Within GGA-PBEsol, a Pb_Al center in spinel-type AlFe2O4 (1 in 4) is found to have a unit-cell parameter a of 8.406 angstrom, an average of the 4 shortest interatomic distances from the doping site of 2.140 angstrom and a relative variation of the volume per atom of 5.433 %.
Within r²SCAN, a (010)-oriented monoclinic SnAl3Y2Si surface in Cm (6.2 Å film) (remark: doubtful: it includes the strain energy of another functional's geometry) is found to have a surface energy σ of 1.12 J m-2.
Within PBE+D3(BJ), cubic double perovskite InAgCs2Br6 is found to have a calculated maximum gap around the Fermi energy of 0.391 eV and a calculated occupied-unoccupied gap of 0.060 eV. As measured, it has an optical gap of 2.36 eV (powder, diffuse reflectance).
Within GGA-PBE, a B_C center in trigonal Ge7C in P-3m1 (16.7% B) is found to have a DOS within ~0.4 eV of E_F of 0.106 states/eV per atom.
Within GGA-PBEsol, a (110)-oriented rutile GeO2 surface in P42/mnm (9.5 Å film) is found to have an IP of 7.60 eV.
An As_Se center (3-fold site) in triclinic Sb4Se3Te3 in P-1 (1 in 9) was studied in PBEsol+D3, where its calculated occupied-unoccupied gap equals 0.000 eV.
a (101)-oriented tetragonal TiSb2 surface in I4/mcm (6.6 Å film) was studied in GGA-PBE, where its mean nearest-neighbor separation equals 2.789 angstrom, its separation of the film's two opposite outermost atomic planes equals 5.231 angstrom and its shortest interatomic distance equals 2.748 angstrom.
a (110)-oriented tetragonal ZnNiMn2 surface in P4/mmm (6.2 Å film) was studied in GGA-PBE, where its work function Φ equals 4.42 eV.
An ultrathin sheet of monoclinic Sn4Se5S3 in Cm (2 layers) was studied in GGA-PBE (remark: doubtful), where its IP equals 6.12 eV.
Ba4Zn2BiSb3 in Cm was studied in PET-OMAD-S (machine-learned potential), where its compression modulus equals 32 GPa.
A V_B^0 center in orthorhombic NiCoB in Fmmm (under -2.4% of biaxial strain in the (100) plane ({001} on the underlying tetragonal axes), 24-atom cell) was studied in GGA-PBEsol, where its mean outward NN displacement Δr around the defect equals -0.015 angstrom and its maximum change in position of a host atom equals 0.040 angstrom.
a (11-20)-oriented rhombohedral Ga2CO surface in R3m (8.2 Å film) was studied in r²SCAN, where its IP equals 4.91 eV.
Within revPBE+D3(BJ), a S_Se^0 center in rhombohedral HgCdSSe in R3m (28-atom cell, from the pure elements) (remark: doubtful: it includes the strain energy of another functional's geometry) is found to have a formation energy of -0.32 eV.
a (100)-oriented tetragonal FeLiP surface in P4/nmm (9.1 Å film) was studied in r²SCAN+rVV10 (remark: doubtful: it includes the strain energy of another functional's geometry), where its surface energy σ equals 1.93 J m-2.
Within GGA-PBE, PbSb2O6 in P-31m is found to have an atomic volume of 15.3 Å³/atom. Experiment gives PbSb2O6 (P-31m) a volume of 14.49 Å³/atom (diffraction).
The (110) surface of sphalerite (ZnS) (3.8 Å film) was studied in WC, where its IP equals 6.15 eV. In the lab, it shows an ionisation energy of 7.5 eV ((110) face, photoemission).
tetragonal CdSrF4 in P4/mmm was studied in PET-MAD-S 1.6 (machine-learned potential) (remark: doubtful: the cell and its end members may not have kept one structure), where its alloy formation enthalpy from the Fm-3m parent compounds CdF2 and SrF2 equals 24.54 meV/atom.
An ultrathin sheet of hexagonal InS in P63/mmc (1 layer) was studied in HSE06@PBE, where its calculated energy band gap equals 2.71 eV. When bulk InS (Pnnm) is measured, the band gap is 1.9 eV (single crystal, 300 K, optical measurements).
orthorhombic GaY3Sc6N10 in Amm2 was studied in GGA-PBEsol, where its crystallographic density D_x equals 5.109 g/cc, its mean nearest-neighbor separation equals 2.186 angstrom, its unit-cell parameter a equals 4.588 angstrom, its b-axis length equals 4.585 angstrom, its lattice parameter c equals 23.06 angstrom and its average distance from Ga to its 6 nearest neighbors equals 2.353 angstrom.
An ultrathin sheet of rhombohedral GeBi2Te4 in R-3m (2 layers) was studied in r²SCAN+rVV10, where its EA equals 4.15 eV.
monoclinic Ni2CdBr6 in C2/m was studied in rev-vdW-DF2, where its average interlayer spacing equals 6.157 angstrom.
A Ge_Sn^0 center (site 1 of 3) in monoclinic Sn3Ge7 in Cm (30-atom cell, Sn-rich) was studied in DFT-LDA (remark: doubtful: it includes the strain energy of another functional's geometry), where its formation energy equals -0.34 eV.
The (001) surface of PtNi3 in C2/c (7.3 Å film) was studied in MEAM (force field), where its surface energy σ equals 1.92 J m-2.
A Bi_S center in a sheet of Al2SeS (1 in 8) was studied in HSE06@PBE (remark: doubtful), where its IP equals 5.82 eV.
Within GGA-PBEsol, a (110)-oriented fluorite-type CuAl2 surface (10.1 Å film) (remark: doubtful) is found to have a DOS within ~0.2 eV of E_F of 0.323 states/eV per atom.
a (001)-oriented β-PtI2 surface (10.0 Å film) was studied in GGA-PBEsol, where its mean nearest-neighbor separation equals 2.597 angstrom, its separation of the film's two opposite outermost atomic planes equals 10.18 angstrom and its shortest interatomic distance equals 2.577 angstrom.
a (100)-oriented orthorhombic HfSnO4 surface in Cmmm (10.2 Å film) was studied in MACE-MPA-0 (machine-learned potential), where its surface energy σ equals 0.95 J m-2.
Within DFT-LDA, a (010)-oriented γ-Y2Si2O7 surface (16.2 Å film) (remark: doubtful: it includes the strain energy of another functional's geometry) is found to have a surface energy σ of 1.29 J m-2.
Within GGA-PBE, a Hg_Zn center in monoclinic Al5Zn2 in C2/m (1 in 10) is found to have a ΔE_sub of 0.45 eV.
Within MACE-MPA-0 (machine-learned potential), a V_Ag^0 center in chalcopyrite GaAgS2 in I-42d (32-atom cell, from the pure elements) is found to have a formation energy of 0.67 eV.
a (110)-oriented tetragonal Ti2ZrN3 surface in I4/mmm (8.7 Å film) was studied in GGA-PBEsol, where its DOS within ~0.2 eV of E_F equals 0.486 states/eV per atom.
Within PET-OMat-S (machine-learned potential), monoclinic Si6GeC5 in Cm is found to have an alloy formation enthalpy from the Imm2 parent compounds SiGe and SiC of 87.46 meV/atom.